We ran GGA-PBE on Li$_5$Ni$_3$N$_3$ (space group P$\bar{6}$2m) and found that its crystal density is 3.27 g cm⁻³, its energy above the lowest-energy combination of other phases is -54 meV atom⁻¹, its cohesive energy of the solid is 3.84 eV per atom and its D(E$_F$) is 0.33 per eV per atom.
We ran r²SCAN on ScNiOsH$_6$ (space group F$\bar{4}$3m) and found that its atomic volume is 8 Å3/atom.
When AgGaO2 (space group Pna21) is calculated with r²SCAN, the magnetization M is 0.0 μB per atom.
When K$_3$H$_2$ (space group P$\bar{3}$m1) is calculated with r²SCAN, the optical transmission window width above the lowest-energy plasmon is 2.18 eV, the photon-energy span of the hyperbolic band is 1.21 eV, the chroma C* is 11, the lightness in CIE L*a*b* colour space is 50, the CIELAB red–green component is -5 and the b* (yellowness/blueness) is -10.
When NiPt$_2$Zn$_3$Sn$_3$ (space group I$\bar{4}$m2) is calculated with r2SCAN, from the optical spectrum, the Drude plasma energy ħω_p is 7.00 eV.
When NaCdPO$_4$ (sodium cadmium phosphate) (space group Pnma) is calculated with r2SCAN+rVV10, the atomic volume is 13 Å3/atom. Measurements on NaCdPO4 (Pna21) find a volume of 12.71 Å³/atom (diffraction).
We ran r²SCAN on Sr5Hg2Si (space group I4/mcm) and found that its crystal density is 5.08 g cm⁻³, its cohesive energy of the solid is 2.23 eV per atom and its D(E$_F$) is 0.627 per eV per atom.
When Ba2Ni (space group Pa-3) is calculated with r²SCAN, the heat of formation is 0.1 eV per atom.
When KCd$_6$(P$_3$O$_{10}$)(P$_2$O$_7$)$_2$ (space group P2$_1$/m) is calculated with r²SCAN, the ε$_{inf}$ is 2.89, the frequency of the lowest Γ-point optical mode is 21 cm-1 and the maximum phonon frequency ω$_{max}$ at Γ (with NAC) is 1245 cm-1.
When tetragonal iron(II) sulfide (no spin) is calculated with r²SCAN, the atomic volume is 17 Å3/atom. Experimentally, FeS (P4/nmm) has a volume of 16.98 Å³/atom (diffraction).
When Ta$_2$O$_5$ (tantalum pentoxide) (space group I$\bar{4}$m2) is calculated with r²SCAN, the heat of formation is -3.0 eV per atom. In the lab, Ta2O5 (phase not stated) shows a formation enthalpy of -488.8 kcal/mol (298 K, combustion calorimetry).
When Li$_6$TlPo (space group R$\bar{3}$m) is calculated with r²SCAN, the heat of formation is -0.5 eV per atom.
When ZrCl2 (space group C2/m) (temperature: 600, bands: hse06, doping: 20) is calculated with r2SCAN's bands fitted to HSE06's (with spin-orbit coupling), the HSE06+SOC band gap of the bands used (negative for band overlap) is 1.02 eV.
When Na$_2$CuSb (space group Cmcm) is calculated with r2SCAN+rVV10, the atomic volume is 24 Å3/atom.
When Mg$_4$Pd$_2$Cu$_3$In (space group P4/mmm) is calculated with a learned potential, quasi-harmonic to first order, on a structure that the potential relaxed and DFT didn't, the direction-averaged linear CTE at room temperature (MLIP) is 19.5 ppm/°C, the MLIP-predicted mode-averaged Gruneisen parameter at room temperature is 2.00, the thermal pressure coefficient at room temperature from a machine-learning potential is 4.96 MPa/K, the linear thermal expansion coefficient along the a axis at room temperature from a machine-learning potential is 18.8 ppm/°C, the coefficient of thermal expansion in the b direction at room temperature calculated with a machine learning interatomic potential is 18.8 ppm/°C and the α$_c$ (300 K, MLIP) is 21.1 ppm/°C.
When Li2TiSiO5 (space group P4/nmm) is calculated with r²SCAN, the atomic volume is 10 Å3/atom.
We ran r²SCAN on Sc$_2$(CN$_2$)$_3$ (scandium carbodiimide) (space group P6/mmm) and found that its atomic volume is 15 Å3/atom.
We ran r²SCAN on B$_2$O$_3$ (boron oxide) (space group Fdd2) and found that its atomic volume is 12 Å3/atom. In the lab, B2O3 (P3121) shows a volume of 9.05 Å³/atom (diffraction).
When Ir$_2$B (space group P6$_3$/mmc) is calculated with r²SCAN, the average C$_{abs}$/V of a small sphere in water (λ = 700–1350 nm) is 4.8 μm² per μm³ and the average C$_{abs}$/V of a small sphere in water (λ = 400–700 nm) is 14.5 μm² per μm³.
We ran r2SCAN+rVV10 on Ba$_3$Ge$_2$SiO$_9$ (space group C2/c) and found that its atomic volume is 18 Å3/atom.
When NbBeH (space group Cmcm) is calculated with r²SCAN, the bulk resistivity at room temperature is 15 uOhm cm.
When LaTh$_2$B$_2$C$_3$ (space group P2/m) is calculated with r2SCAN+rVV10, the magnetization M is 0.0 μB per atom.
We ran isotropic Eliashberg theory in PBEsol on LuMo$_2$Ga$_4$ (space group I4/mmm) and found that its isotropic Migdal–Eliashberg critical temperature is 0.3 K.
When Pr$_3$Sc$_2$Ga$_3$O$_{12}$ (space group Ia$\bar{3}$d) is calculated with r²SCAN, the ε$_{inf}$ is 4.00, the frequency of the lowest-lying optical mode is 85 cm-1, the maximum phonon frequency ω$_{max}$ at Γ (with NAC) is 710 cm-1, the greatest of the three principal refractive indices is 2.00 and the maximum principal-axis Born charge Z* for Sc is 4.16 e.